compound & symmetry & case & expt. & theory & remark & highest zone-center phonon [cm⁻¹] \\
\hline
Ta8Nb2C5 & C2/m & - & - & DFT-PBEsol & without LO-TO splitting & 682 \\
TiWN & Cmmm, No. 65 & - & - & PET-OMat-S (machine-learned potential) & without LO-TO splitting & 711 \\
hcp Ni & - & - & - & DFT (r2SCAN) & without LO-TO splitting & 292 \\
ZrGeSi$_{2}$O$_{8}$ & C2/m, No. 12 & - & - & rigid-ion Morse (force field) & without LO-TO splitting & 993 \\
Zn$_{2}$SbI & P3m1, No. 156 & - & - & DFT (LDA) & without LO-TO splitting & 225 \\
SrTiO$_{3}$ & Amm2, No. 38 & - & SrTiO3 (cubic perovskite, Pm-3m): highest zone-centre phonon 546 cm⁻¹ (earlier experimental reports) & DFT-PBEsol & without LO-TO splitting & 543 \\
ordered PbS$_{0.5}$Se$_{0.5}$ & R$\bar{3}$m, No. 166 & - & - & DFT (LDA) & without LO-TO splitting & 197 \\
B1 InN & - & - & InN (F-43m): highest zone-centre phonon 457 cm⁻¹ (film, Raman scattering) & TPSS & without LO-TO splitting & 289 \\
Ti3Nb2N5 & R-3m & - & - & PET-MAD-S 1.6 (machine-learned potential) & without LO-TO splitting & 572 \\
Ca$_{2}$ZrTaO$_{6}$ & P4/mmm, No. 123 & - & - & MACE-MPA-0 (machine-learned potential) & without LO-TO splitting & 715 \\
clausthalite (PbSe) & - & +1% biaxial strain in the (001) plane & unstrained PbSe (NaCl type, Fm-3m): zone-centre TO phonon 44 cm⁻¹ (77 K) & PET-MAD-S 1.6 (machine-learned potential) & without LO-TO splitting & 48 \\
LaBiAl$_{2}$O$_{6}$ & P$\bar{3}$m1, No. 164 & - & - & MACE-MPA-0 (machine-learned potential) & without LO-TO splitting & 810 \\
Zr2Si3C5 & R3m & - & - & MACE-MPA-0 (machine-learned potential) & without LO-TO splitting & 770 \\
LiCu$_{6}$Cd & P4/mmm, No. 123 & - & - & PET-OMat-S (machine-learned potential) & without LO-TO splitting & 424 \\
In$_{2}$AsBi & P$\bar{4}$m2, No. 115 & - & - & DFT (r2SCAN) & without LO-TO splitting & 143 \\
GeSi$_{4}$C$_{4}$Sn & P3m1, No. 156 & - & - & GFN1-xTB (tight binding) & without LO-TO splitting & 816 \\
Al$_{3}$PAs$_{2}$ & P3m1, No. 156 & -0.5% biaxial strain in the (0001) plane & - & DFT-PBEsol & without LO-TO splitting & 428 \\
hexagonal-diamond Ge & P6$_{3}$/mmc, No. 194 & - & highest zone-centre phonon 299 cm⁻¹ (4-layer polytype, powder, Raman) & revPBE & without LO-TO splitting & 273 \\
B2 NiZn & - & -1.2% uniaxial strain along [001] & - & MACE-MPA-0 (machine-learned potential) & without LO-TO splitting & 216 \\
AlB7P8 & Imm2 & - & - & PET-MAD-S 1.6+D3(BJ) (machine-learned potential) & doubtful: it relaxed to a cell whose proportions differ from the given one's by over 8%; without LO-TO splitting & 1142 \\
KLaHf2O6 & P4/mmm & at 6 GPa & - & MACE-MPA-0+D3(BJ) (machine-learned potential) & without LO-TO splitting & 828 \\
ZnGeN$_{2}$ & R3m, No. 160 & - & ZnGeN2 (Pna21): highest zone-centre phonon 785.9 cm⁻¹ (single crystal, polarized micro-Raman) & AM05 & without LO-TO splitting & 761 \\
Ni$_{3}$Sn$_{2}$Bi$_{2}$ & Cm, No. 8 & - & - & PET-OMat-S (machine-learned potential) & without LO-TO splitting & 206 \\
B2 MnPd & Pm$\bar{3}$m, No. 221 & - & - & SevenNet-l3i5 (machine-learned potential) & not the ground state; without LO-TO splitting & 132 \\